r²SCAN+rVV10 predicts that ordered Hf$_{0.5}$Zr$_{0.5}$O$_2$ in P2$_1$/m has a calculated band gap E$_g$ of 4.83 eV.

DFT (PBE) gives the T′-La$_2$CuO$_4$(100) surface (4.0 Å thick film) a near-Fermi-level density of states (DOS, window half-width ≈ 0.2 eV) of 0.231 states/eV per atom.

LAK gives neutral interstitial oxygen (O$_{i}$) in ZrTaC$_2$ in P4/mmm (32-atom supercell, referenced to the pure elements) (remark: doubtful: it includes the strain energy of another functional's geometry) a defect formation enthalpy ΔH$_f$ of 1.72 eV.

DFT (r2SCAN) predicts that the (100) surface of matlockite-type BaFCl in P4/nmm (8.7 Å film) has a γ$_{surf}$ of 0.48 J m⁻².

DFT (r2SCAN) predicts that the (100) surface of ThGe2 in Cmmm (6.0 Å film) has a near-Fermi-level density of states (DOS, window half-width ≈ 0.2 eV) of 0.858 states/eV per atom.

DFT (PBEsol) gives the FePdNi$_2$(100) surface in I4/mmm (3.6 Å thick film) a γ$_{surf}$ of 2.32 J m⁻².

DFT (LDA) predicts that PdNiSi in P$\bar{6}$2m has a lattice parameter along the a axis of 6.031 angstrom and a length of lattice vector c of 3.425 angstrom.

DFT (PBEsol) gives a silver-on-gold substitution (Ag$_{Au}$) (next to 6 In and 3 La) in LaAuIn in P$\bar{6}$2m (site fraction 1/9) a near-Fermi-level density of states (DOS, window half-width ≈ 0.4 eV) of 0.560 states/eV per atom.

AM05 predicts that Pb$_3$SeTe$_2$ in I4/mmm (remark: doubtful: it includes the strain energy of another functional's geometry) has an E$_{form}$ of -0.45 eV per atom.

DFT (LDA) gives VMo$_3$N$_4$ in P$\bar{3}$m1 (at a (0001) biaxial strain of -1%) a near-Fermi-level density of states (DOS, window half-width ≈ 0.4 eV) of 0.408 states/eV per atom.

r²SCAN+D4 predicts that Hg$_2$Zn$_3$S$_4$Se in Imm2 has a calculated E$_g$ (direct) of 0.957 eV.

DFT (PBE) predicts that the ordered TaAs$_{0.5}$P$_{0.5}$(010) surface in Imm2 (6.8 Å thick film) has a WF of 4.72 eV.

PET-OMAD-S (machine-learned potential) predicts that Li$_3$NbTe$_2$S$_2$ in Cmm2 has an E$_{form}$ of -0.87 eV per atom.

DFT (PBE) predicts that CaCd3C4O12 in P-1 has a V/N of 12.5 Å³/atom.

DFT (r2SCAN) gives the Al$_2$NP(11$\bar{2}$0) surface in P3m1 (7.0 Å thick film) an IP of 5.48 eV.

DFT (PBEsol) predicts that a neutral cadmium vacancy (V$_{Cd}$) (site 3 of 6) in Cd$_6$S$_5$Te in P3m1 (simulation box of 36 atoms) (remark: doubtful: the moment doesn't fit the electron count, so bands are partly filled on this k-mesh) has a net μ$_{spin}$ per cell of 1.111 Bohr magnetons and a highest spin magnetic moment among all atomic sites of 0.143 Bohr magnetons.

optB88-vdW predicts that SnPt$_2$Se$_6$ in P$\bar{3}$m1 has a near-Fermi-level density of states (DOS, window half-width ≈ 0.4 eV) of 0.187 states/eV per atom.

DFT (PBEsol) gives a neutral Al-on-As antisite (site 2 of 6) in Ga5AlAs6 in P3m1 (36-atom cell, from the pure elements) (remark: doubtful: it includes the strain energy of another functional's geometry) a defect formation enthalpy ΔH$_f$ of 2.40 eV.

DFT (PBE) predicts that a neutral molybdenum vacancy (V$_{Mo}$) (site 1 of 2) in ordered W$_{0.5}$Mo$_{0.5}$N in P3m1 (simulation box of 32 atoms) has a near-Fermi-level density of states (DOS, window half-width ≈ 0.4 eV) of 0.367 states/eV per atom.

vdW-DF-cx gives a sulfur-on-nitrogen substitution (S$_{N}$) in AgNO$_2$ in Imm2 (site fraction 1/8) a net μ$_{spin}$ per cell of 0.999 Bohr magnetons and a highest spin magnetic moment among all atomic sites of 0.265 Bohr magnetons.

DFT (LDA) predicts that neutral tin on the germanium site (Sn$_{Ge}$) (next to 1 Ge and 3 Sn) in ordered Sn$_{0.5}$Ge$_{0.25}$Si$_{0.25}$ in P3m1 (simulation box of 32 atoms) has a near-Fermi-level density of states (DOS, window half-width ≈ 0.4 eV) of 0.151 states/eV per atom.

DFT (PBE) predicts that Hf substituting for Ti in rutile TiO2 in P42/mnm (1 in 8) has a lattice parameter along the a axis of 4.676 angstrom, a length of lattice vector c of 3.001 angstrom, an average bond length at the dopant site (6 nearest neighbors) of 2.075 angstrom and a change in average atomic volume of 2.566 %.

DFT (PBEsol) gives skutterudite LaOs$_4$As$_{12}$ a lattice parameter along the a axis of 8.542 angstrom. When it is measured, a = 8.544 Å (filled skutterudite).

optB88-vdW predicts that neutral lead on the tin site (Pb$_{Sn}$) in PbSnO$_3$ in Cmcm (30-atom supercell, referenced to the pure elements) (remark: doubtful: it includes the strain energy of another functional's geometry) has a defect formation enthalpy ΔH$_f$ of 2.48 eV.

DFT (PBEsol) predicts that LuIn$_3$ in Pm$\bar{3}$m has a V/N of 22.9 Å³/atom. Experiment gives it a volume of 23.59 Å³/atom (diffraction).

DFT (PBE) gives the PdTe$_2$(111) surface in Pa$\bar{3}$ (11.4 Å thick film) a WF of 4.95 eV.

SevenNet-l3i5 (machine-learned potential) predicts that the YAlO$_3$(11$\bar{2}$0) surface in R$\bar{3}$c (8.0 Å thick film) has a γ$_{surf}$ of 1.20 J m⁻².

DFT (r2SCAN) predicts that LiZn$_3$ in P6$_3$/mmc has a lattice parameter along the a axis of 5.435 angstrom and a length of lattice vector c of 4.312 angstrom.

DFT (PBE) predicts that the orthorhombic MgGeN$_2$(010) surface in Pna2$_1$ (13.3 Å thick film) has a calculated E$_g$ (direct) of 2.123 eV. Experiment gives MgGeN2 (Pna21) a band gap of 4.28 eV (film, optical transmittance).

SevenNet-0 (machine-learned potential) predicts that α-GaPO$_4$ has an E$_{form}$ of -2.16 eV per atom. Measurements on it find a formation enthalpy of -1413 kJ/mol, or -2.441 eV/atom (trigonal).

DFT (PBE) gives ordered Sn$_{0.2}$Si$_{0.8}$C in Cm an electron band mass of 0.30 m0.

PET-MAD-S 1.6 (machine-learned potential) gives Ba$_4$H$_3$FCl$_4$ in I$\bar{4}$2m a transverse elastic wave velocity in the polycrystal of 2.139 km s⁻¹ and a Debye temperature Θ$_D$ from the average sound velocity of 248.4 K.